formula	space group	system	theory	average volume per atom [Å^3/atom]	observed
CaF2-type CoSi$_2$	-	-	PBE	13	volume = 12.87 Å³/atom (diffraction)
NiAuRuAl	Pmmm	at 9 GPa	PBEsol	13	-
ordered Si$_{1.5}$Ge$_{0.5}$C	Cm	(001) biaxial strain, ε = +0.75%	r2SCAN	13	-
Pr$_3$Co$_3$Ga	Cmcm	-	PBE	21	-
Al$_3$BN$_4$	P3m1	-	PET-MAD-S 1.6 (machine-learned potential)	9	-
rock-salt NaI	-	-	LDA	31	volume = 33.90 Å³/atom (diffraction)
ordered W$_{0.5}$Mo$_{0.5}$S$_{0.5}$Se$_{1.5}$	P3m1	-0.8% uniaxial deformation along [11$\bar{2}$0]	GFN1-xTB (tight binding)	19	-
Fe$_2$Ni	C2/m	-	MACE-MPA-0 (machine-learned potential)	12	-
B$_2$NP	P3m1	at 2 GPa	GFN1-xTB (tight binding)	10	-
Sr$_3$HfTi$_2$O$_9$	P4/mmm	(001) biaxial strain, ε = +1%	SevenNet-l3i5 (machine-learned potential)	13	-
HfZr2SiO8	R-3m	-	MACE-MPA-0 (machine-learned potential)	10	-
Ti$_5$NbC$_3$N$_3$	Cm	-0.8% uniaxial deformation along [100]	PBEsol	10	-
TiMo3S8	P-6m2	-	PBE+D3(BJ)	17	-
FePtNi$_2$	P2/m	(010) biaxial strain, ε = +0.75%	PBEsol	12	-
body-centered cubic Ir	-	-	r2SCAN	15	Ir (Fm-3m): volume = 14.15 Å³/atom (diffraction)
ordered Si$_{0.5}$Ge$_{0.5}$	Pmma	(010) biaxial strain, ε = -2%	PBEsol	21	-
ordered In$_{0.5}$Ga$_{0.5}$AlO$_3$	Cm	-3% uniaxial deformation along [100]	PBE	11	-
InN	-	-	PBEsol	15	volume = 15.39 Å³/atom (diffraction)
ordered Ge$_{0.5}$Si$_{0.5}$O$_2$	P$\bar{6}$m2	-	r2SCAN	19	-
cotunnite-type CaH2	Pnma	-2.4% biaxial strain in the (010) plane	PET-OMat-S (machine-learned potential)	11	unstrained CaH2 (Pnma): volume = 11.98 Å³/atom (diffraction)
Si$_4$Ge$_3$C	P$\bar{4}$3m	+3% uniaxial deformation along [111]	GFN1-xTB (tight binding)	20	-
SnBiSbSe$_4$	R3m	+1% uniaxial deformation along [0001]	r2SCAN	27	-
C	Fd$\bar{3}$m	at 12 GPa	PET-MAD-S 1.6 (machine-learned potential)	5	C (Fd-3m) at ambient pressure: volume = 5.67 Å³/atom (313 K, diffraction)
Lu4IrAuAg2	R-3m	-	PBEsol	20	-
Ge2SeTe	Cm	-	SevenNet-l3i5 (machine-learned potential)	26	-
ZnSnO$_3$	R3m	(0001) biaxial strain, ε = +2.4%	r2SCAN+rVV10	12	-
ordered CuCl$_{0.5}$Br$_{0.5}$	Amm2	-	PBE	18	-
high quartz (SiO$_2$)	-	-0.75% uniaxial deformation along [0001]	PET-MAD-S 1.6 (machine-learned potential)	14	unstrained SiO2 (P6222): volume = 13.23 Å³/atom (diffraction)
Ru$_2$Ni	P4/nmm	-	optB86b-vdW	13	-
η-MgZn$_2$	-	-	PBEsol	16	volume = 16.23 Å³/atom (diffraction)
La2RuAlO6	P4/mmm	-	PET-OMAD-S (machine-learned potential)	12	-
CaFe$_2$ZrO$_6$	R3	-	PBE	11	-